Computed values

Compound; Symmetry; System; Functional; Remark; Highest optical phonon frequency at Γ [1/cm]; experiment
Al1 Ga1 O3; R3c; (0001) plane strained biaxially by +3.6%, remaining dimensions unchanged; r2SCAN meta-GGA; without LO-TO splitting; 659; -
Al2 Ga3 In1 N6; P4̄m2; (110)-plane biaxial strain: -0.75%; PET-OMat-S (machine-learned potential); without LO-TO splitting; 756; -
B2 WMo; Pm-3m; -0.75% biaxial strain in the (001) plane; PET-MAD-S 1.6 (machine-learned potential); without LO-TO splitting; 181; -
ordered HgS₀.₇₅Te₀.₂₅; P3m1; -; PET-MAD-S 1.6 (machine-learned potential); without LO-TO splitting; 271; -
Ga1 Lu1 O3; R3̄; -; SevenNet-0 (machine-learned potential); without LO-TO splitting; 626; -
In3SbP2; I-4m2; -1% biaxial strain in the (110) plane; DFT (PBE); without LO-TO splitting; 287; In3SbP2 (alloy, F-43m): highest zone-centre phonon = 295 cm⁻¹ (film, room-temperature Raman scattering)
fluorite-type CoSi₂; -; (001)-plane biaxial strain: -2%; DFT (PBEsol); without LO-TO splitting; 367; -
CoNiSi4; P4/mmm; +1% uniaxial strain along [001]; GFN1-xTB (tight binding); without LO-TO splitting; 354; -
Hf1 O6 Zr2; C2; -; revPBE; without LO-TO splitting; 918; -
ordered Ga₀.₂Al₀.₈P₀.₈As₀.₂; R3m; 4 GPa; r2SCAN meta-GGA; without LO-TO splitting; 498; -
Fe1 Ni2 Si1; Fm3̄m; in the unit cell of Ru₂FeSi; DFT (PBE); without LO-TO splitting; 192; -
Pt3 Te2; -; free-standing 2D crystal, +2% in-plane biaxial strain; DFT (PBE); without LO-TO splitting; 206; -
Co1 Fe1 Pt2; Pmmm; -; PET-OMat-S (machine-learned potential); without LO-TO splitting; 250; -
ordered Ga₀.₅Al₀.₅As; P3m1; -; DFT (PBE); without LO-TO splitting; 344; -
Mg1 Ni1 Zn2; P4/mmm; in the unit cell of NiHgZn₂; PET-OMat-S (machine-learned potential); without LO-TO splitting; 187; -
gamma-TiAl; -; (100) plane strained biaxially by +2.4%, remaining dimensions unchanged; MEAM (force field); without LO-TO splitting; 345; -
antifluorite Li₂Te; Fm3̄m; +2.25% uniaxial strain parallel to [001]; PET-MAD-S 1.6 (machine-learned potential); without LO-TO splitting; 290; -
ordered W₀.₅Mo₀.₅Se₂; P6̄m2; (0001)-plane biaxial strain: +2%; rev-vdW-DF2; without LO-TO splitting; 337; -
MoSi2-type AlAu₂; -; -; EAM (force field); without LO-TO splitting; 225; -
LaLuAl2O6; P4/mmm; -; r2SCAN+D3(BJ)-ATM; without LO-TO splitting; 847; -
ordered MoSe₁.₅Te₀.₅; P3m1; (0001)-plane biaxial strain: -3%; DFT-LDA; without LO-TO splitting; 356; -
ordered In₀.₂₅Ga₀.₇₅P; R3m; (0001)-plane biaxial strain: +1.5%; DFT (PBEsol); without LO-TO splitting; 372; -
BaSrZr2O6; Amm2; -; SevenNet-0 (machine-learned potential); without LO-TO splitting; 737; -
S1 Sn1; Pnma; (010)-plane biaxial strain: -2.4%; DFT (PBEsol); without LO-TO splitting; 284; -